Simulation summary

crystal & space group & case & theory & remark & result & experiment \\
\hline
MoAs (molybdenum monoarsenide) & #109 & -0.5% biaxial strain in the (001) plane & PBEsol & - & out-of-plane strain ε$_{⊥}$ for the (001) orientation 0.570 % & - \\
L12 trinickel silicide & - & on the lattice of Ni3Ge & r²SCAN & without LO-TO splitting & highest Γ-point phonon frequency 297 1/cm & - \\
hexagonal-diamond germanium & #194 & -1.6% biaxial strain in the (10-10) plane & optB86b-vdW & - & volume 23.4 Å^3/atom & unstrained Ge (Fd-3m): volume 22.63 Å³/atom (298 K, diffraction) \\
NbNiAl$_{2}$ & #225 & at 4.5 GPa & RPBE & - & volume 14.4 Å^3/atom & - \\
RuCoSnAl & P4mm & +2% biaxial strain in the (001) plane, other dimensions held & PBE & - & N(E) within ~0.2 eV of E$_{F}$ 0.366 states/eV per atom; DOS spin polarization near E$_{F}$ 7.23 %; maximum site-projected spin moment 0.560 μB; total energy per atom referenced to zero strain 12.95 meV per atom; mean in-plane normal stress in the tension-positive convention 6.928 GPa & - \\
AlBiO$_{4}$ & #152 & - & HSE06@PBE & - & calculated E$_{g}$^dir 2.834 eV & - \\
tetragonal lead titanate & - & +3.6% biaxial strain in the (100) plane, other dimensions held & MS2 & doubtful: it includes the strain energy of another functional's geometry & total energy per atom referenced to zero strain 14.86 meV per atom & - \\
Fe$_{2}$PtNi & #25 & - & PW91 & - & N(E) within ~0.4 eV of E$_{F}$ 0.846 states/eV per atom; DOS spin polarization near E$_{F}$ -32.89 %; maximum site-projected spin moment 2.798 μB & - \\
HfSiO$_{4}$ (hafnium silicate) & #46 & +1% uniaxial strain along [100] & AM05 & - & effective mass of electrons 2.03 mₑ & - \\
Nb$_{2}$O$_{5}$ (niobium pentoxide) & #59 & - & r²SCAN & - & unit-cell parameter a 3.821 angstrom; lattice parameter b 12.93 angstrom; unit cell dimension c 3.970 angstrom; ρ$_{calc}$ 4.500 g cm⁻³; average distance from each atom to its closest neighbor 1.857 angstrom; shortest O–X distance (X in the first shell) 1.780 angstrom & Nb2O5 (phase not stated): density 4.47 g/cm³ (given as specific gravity) \\
W$_{2}$MoReS$_{8}$ & #25 & +1.5% uniaxial strain along [100], other dimensions held & PBE+D3(BJ) & - & average distance from each atom to its closest neighbor 2.396 angstrom; shortest Re–X distance (X in the first shell) 2.365 angstrom; largest Re–ligand distance in the first coordination shell 2.407 angstrom & - \\
C & - & sheet, +1% uniaxial strain in its plane, at right angles to a shortest lattice vector & HSE06 & doubtful & E$_{vac}$ − E$_{F}$ 4.31 eV & - \\
fluorite-type cobalt disilicide & #225 & at 6 GPa & PET-OMat-S (machine-learned potential) & - & frequency of the lowest Γ-point optical mode (negative values denote imaginary frequencies) 333.6 1/cm & - \\
C$_{3}$Si & #156 & +2.4% shear strain between [0001] and [1-100] & PBEsol & without LO-TO splitting & highest Γ-point phonon frequency 1104 1/cm & - \\
ordered Ge$_{0.75}$Sn$_{0.25}$ & #187 & - & r²SCAN & - & volume 25.8 Å^3/atom & - \\
PdAu & R-3m & +1.5% biaxial strain in the (0001) plane & SevenNet-l3i5 (machine-learned potential) & - & volume 17.0 Å^3/atom & - \\
RuFe$_{6}$ & #12 & -1.5% uniaxial strain along [010] & PBEsol & - & N(E) within ~0.2 eV of E$_{F}$ 1.012 states/eV per atom; DOS spin polarization near E$_{F}$ 22.50 %; maximum site-projected spin moment 2.285 μB; total energy per atom referenced to zero strain 2.150 meV per atom; uniaxial stress σ (positive in tension) -3.830 GPa & - \\
RuNiSi2 & Pmn21 & - & PBE & - & ρ$_{calc}$ 6.894 g cm⁻³; average distance from each atom to its closest neighbor 2.353 angstrom; unit-cell parameter a 3.048 angstrom; lattice parameter b 5.463 angstrom; unit cell dimension c 6.247 angstrom; mean bond length between the Ru site and its 10 nearest neighbours 2.596 angstrom & - \\
Re$_{3}$MoO$_{12}$ & #123 & on the lattice of W3MoO12 & MS2 & doubtful & N(E) within ~0.4 eV of E$_{F}$ 0.210 states/eV per atom & - \\
Hg2SeTe & P3m1 & - & rev-vdW-DF2 & without LO-TO splitting & highest Γ-point phonon frequency 153 1/cm & - \\
Sn$_{6}$SiO$_{8}$ & #186 & - & r²SCAN & doubtful: it includes the strain energy of another functional's geometry & E$_{form}$ -1.70 eV/atom & - \\
Na$_{2}$In$_{2}$O$_{3}$Se & #44 & - & PBE+D3(BJ) & doubtful: the gap is so narrow that the bands may be inverted & hole effective mass m$_{h}$* harmonically averaged over directions 2.804 mₑ & - \\
Sr$_{3}$Co$_{4}$Ga$_{4}$ & #217 & - & PBE & - & E$_{form}$ -0.25 eV/atom & - \\
HfSi$_{2}$O$_{6}$ & #21 & - & PBEsol & - & ρ$_{calc}$ 3.547 g cm⁻³; average distance from each atom to its closest neighbor 1.665 angstrom; unit-cell parameter a 5.214 angstrom; lattice parameter b 9.878 angstrom; unit cell dimension c 6.012 angstrom; mean bond length between the Hf site and its 4 nearest neighbours 1.940 angstrom & - \\